Simulation summary

Calculations on Cr3CoAg3O8 (C2/m) with PBE+U yield a cell length a of 10.31 Å, a cell parameter along the b axis of 6.016 Å, a c of 7.226 Å and an angle β between the conventional lattice vectors a and c of 120.5 degrees.
Calculations on Pb$_{2}$SeTe (R-3m, #166) (+1% biaxial strain in the (0001) plane) with GGA-PBE yield a cell length a of 4.555 Å, a c of 21.87 Å, a density of 7.870 g/cm3, an average nearest-neighbor distance of 3.168 Å, a shortest Se–X distance (X in the first shell) of 3.135 Å and a longest Se–X distance (X = first-shell neighbor) of 3.135 Å.
Calculations on Hg$_{3}$ZnSe$_{2}$TeS (Pm, #6) (+2% biaxial strain in the (001) plane) with GGA-PBEsol yield a cell length a of 7.548 Å, a cell parameter along the b axis of 4.361 Å, a c of 7.344 Å, a density of 7.216 g/cm3, an average nearest-neighbor distance of 2.564 Å and a shortest Te–X distance (X in the first shell) of 2.749 Å.
With GGA-PBEsol, we obtain for GeBiSbSe$_{4}$ (I-4m2, #119) (at 1.5 GPa) a cell length a of 5.668 Å, a c of 11.17 Å, a density of 6.655 g/cm3, an average nearest-neighbor distance of 2.776 Å, a shortest Se–X distance (X in the first shell) of 2.698 Å and a longest Se–X distance (X = first-shell neighbor) of 2.888 Å.
Calculations on Zn$_{2}$VSeO$_{7}$ (P2$_{1}$, #4) with PBE+U yield a cell length a of 5.329 Å, a cell parameter along the b axis of 8.936 Å, a c of 6.649 Å and an angle β between the conventional lattice vectors a and c of 100.3 degrees.
When MgGeN2 (Pna21) is measured, a = 5.502, b = 6.625, c = 5.184 Å (293 K, powder XRD, on the paper's own axes). When unstrained MgGeN2 (Pna21) is measured, the density is 4.41 g/cm³ (X-ray density, X-ray powder diffraction). With GGA-PBEsol, we obtain for wurtzite-derived magnesium germanium nitride (-1.5% biaxial strain in the (001) plane) a cell length a of 5.416 Å, a cell parameter along the b axis of 6.521 Å, a c of 5.223 Å, a density of 4.499 g/cm3, an average nearest-neighbor distance of 1.900 Å and a shortest N–X distance (X in the first shell) of 1.846 Å.
Calculations on Li$_{2}$TaNbO$_{6}$ (R3, #146) (+1.6% biaxial strain in the (0001) plane) with GGA-PBEsol yield a cell length a of 5.209 Å, a c of 13.65 Å, a density of 5.961 g/cm3, an average nearest-neighbor distance of 1.939 Å, a shortest Li–X distance (X in the first shell) of 2.083 Å and a longest Li–X distance (X = first-shell neighbor) of 2.290 Å.
With GGA-PBE, we obtain for Ga6P5As (R3) a cell length a of 6.768 Å, a c of 19.32 Å, a density of 4.214 g/cm3 and an average nearest-neighbor distance of 2.389 Å.